{"compound": "ZnRh₂Ti", "space_group": "#47", "method": "r2SCAN+SOC", "V/N [Å3/atom]": 14}
{"compound": "Bi₃Eu₂", "space_group": "#71", "method": "DFT-HSE06", "V/N [Å3/atom]": 34}
{"compound": "Sn₂AlAg₃Sr₆", "space_group": "#5", "method": "SevenNet-0 (machine-learned potential)", "V/N [Å3/atom]": 34}
{"compound": "CuZrGe", "space_group": "#194", "method": "DFT-r2SCAN", "V/N [Å3/atom]": 16}
{"compound": "ZrHfGeP", "space_group": "#160", "method": "LAK", "V/N [Å3/atom]": 20}
{"compound": "Bi₂BaS₃O₃", "space_group": "#8", "method": "DFT-HSE06", "V/N [Å3/atom]": 22}
{"compound": "palladium monogermanide", "space_group": "#198", "system": "at 5 gigapascals", "method": "HSE12s", "V/N [Å3/atom]": 15, "lab value": "PdGe (Pnma) at ambient pressure: volume = 15.75 Å³/atom (diffraction)"}
{"compound": "cubic tetranickel nitride", "system": "ε_biax = -0.8% in the (001) plane", "method": "OFR2", "V/N [Å3/atom]": 10}
{"compound": "Ba₄N₂HBr", "space_group": "#166", "system": "ε_biax = -0.75% in the (0001) plane", "method": "DFT-PBEsol", "V/N [Å3/atom]": 25}
{"compound": "AgCd₂Y₃", "space_group": "#123", "method": "HISS+SOC", "V/N [Å3/atom]": 26}
{"compound": "InIrRuTi", "space_group": "#216", "method": "PET-OMAD-S (machine-learned potential)", "V/N [Å3/atom]": 15}
{"compound": "monoclinic HfO2", "space_group": "P21/c", "system": "-1% biaxial strain in the (010) plane", "method": "DFT-r2SCAN", "V/N [Å3/atom]": 11, "lab value": "unstrained HfO2 (P21/c): volume = 11.53 Å³/atom (diffraction)"}
{"compound": "radium sulphide", "space_group": "#225", "method": "DFT-r2SCAN", "V/N [Å3/atom]": 36}
{"compound": "Cd₂MgSTe₂", "space_group": "#5", "method": "DFT-PBEsol", "V/N [Å3/atom]": 27}
{"compound": "AuTa₄", "space_group": "#87", "method": "vdW-DF3-opt2", "V/N [Å3/atom]": 18}
{"compound": "VSnAsO₆", "space_group": "#149", "method": "DFT-PBEsol", "remark": "not the ground state", "V/N [Å3/atom]": 11}
{"compound": "Al₄GeHfO₁₀", "space_group": "#38", "system": "at 10 gigapascals", "method": "PET-MAD-S 1.6 (machine-learned potential)", "V/N [Å3/atom]": 10}
{"compound": "aluminum monophosphide", "space_group": "#136", "system": "uniaxially strained by -3% along [001]", "method": "PET-OMAD-S (machine-learned potential)", "V/N [Å3/atom]": 21}
{"compound": "ZnTiZr₄", "space_group": "#123", "method": "DFT-r2SCAN", "V/N [Å3/atom]": 21}
{"compound": "PbSn₂Ca₃S₆", "space_group": "#12", "method": "r2SCAN0", "V/N [Å3/atom]": 24}
{"compound": "zinc silicon nitride", "space_group": "#166", "system": "uniaxially strained by +2.4% along [0001]", "method": "DFT-PBEsol", "V/N [Å3/atom]": 9}
{"compound": "8H-carborundum", "method": "r2SCAN+D3(BJ)-ATM", "V/N [Å3/atom]": 10, "lab value": "volume = 10.34 Å³/atom (8-layer polytype, diffraction)"}
{"compound": "Al₂CuAsTe₂", "space_group": "#119", "method": "DFT-r2SCAN", "V/N [Å3/atom]": 26}
{"compound": "GaIn₃SbAs₃", "space_group": "#38", "system": "ε_biax = +1.2% in the (100) plane", "method": "DFT-PBEsol", "V/N [Å3/atom]": 29}